| Crystal | Space group | System | Method | Remark | Result | measured |
|---|---|---|---|---|---|---|
| ZnGa2SeTe3 | C2 | - | GLLB-SC | - | calculated band gap 1.76 eV | - |
| AgAlPbSe4 | I-4 | - | GGA-PBEsol | doubtful: the gap is so narrow that the bands may be inverted | hole mass (harmonic mean over directions) 0.125 m_e | - |
| Sr2CuInO3S | P4/nmm | - | GGA-PBEsol | - | mean electron mass 0.22 electron masses | - |
| VNbTaO6 | P42nm | spins alternating (001) planes | HSE | - | calculated band gap 0.97 eV | - |
| C8H4N2Se2 | P21/c | at 0.5 GPa | MN12-SX | - | calculated smallest direct gap 3.692 eV | - |
| ordered Hf0.5Ti0.5As0.5Sb0.5 | P63mc | - | GGA-PBEsol | - | lowest optical phonon at the zone centre (negative if imaginary) 71.88 cm⁻¹ | - |
| Sr2YFeO6 | Fm-3m | - | LAK | - | volume 13.3 Å³ per atom | - |
| Ta2Si | I4/mcm | +1.6% uniaxial strain along [110] | MACE-MPA-0 (machine-learned potential) | - | energy relative to the unstrained cell 4.040 meV/atom; uniaxial stress, positive in tension 4.962 GPa | - |
| ordered CoMoSi1.5Ge0.5 | P4mm | - | DFT-LDA | - | volume 12.2 Å³ per atom | - |
| ZrB12 | Fm-3m | +2.4% biaxial strain in the (111) plane | r²SCAN | - | volume 8.1 Å³ per atom | unstrained ZrB12 (Fm-3m): volume 7.81 Å³/atom (140 K, diffraction) |
| Zr3Rh | Pm-3n | - | r²SCAN | - | energy of formation -0.34 eV per atom | - |
| NaScSe2 | P3m1 | - | GGA-PBEsol | - | mean electron mass 0.99 electron masses | - |
| NbNi2 | I4/mmm | - | HSE | without LO-TO splitting | top optical phonon 256 cm⁻¹ | - |
| RuIr3Co4 | C2/m | spins parallel | GGA-PBEsol | - | volume 12.3 Å³ per atom | - |
| Sr3CdO4 | Pm-3m | - | GGA-PBEsol | - | calculated band gap 0.62 eV | - |
| Sc4As2Se3 | C2/m | +1.5% uniaxial strain along [010] | GGA-PBEsol | - | energy relative to the unstrained cell 1.343 meV/atom; uniaxial stress, positive in tension 1.379 GPa | - |
| V2MoO8 | C2/m | - | HSE | - | calculated band gap 0.86 eV | - |
| MgPbZn2Se2S2 | Cm | - | PET-OMat-S+D3(BJ) (machine-learned potential) | - | volume 22.7 Å³ per atom | - |
| Te3Se4 | C2/m | at 6 GPa | DFT-LDA | - | calculated band gap 0.00 eV | - |
| thortveitite-type In2Si2O7 | - | - | HSE | - | calculated band gap 4.75 eV | - |
| Cu3AgSn5 | I-4m2 | - | r²SCAN | doubtful | density of states within about 0.2 eV of the Fermi level 0.340 states/eV per atom | - |
| H4PbAsCl3 | R3 | - | PET-MAD-S 1.6+D3(BJ) (machine-learned potential) | - | energy of formation -0.57 eV per atom | - |
| FeCoNi4 | C2/m | on the lattice of FePdNi4 | GGA-PBEsol | - | mean distance to the nearest neighbour 2.504 Å; mean distance from the Co site to its 12 nearest neighbours 2.513 Å | - |
| HfZrVS6 | Cm | spins alternating (010) planes | DFT-LDA | - | net moment 0.00 μB per atom | - |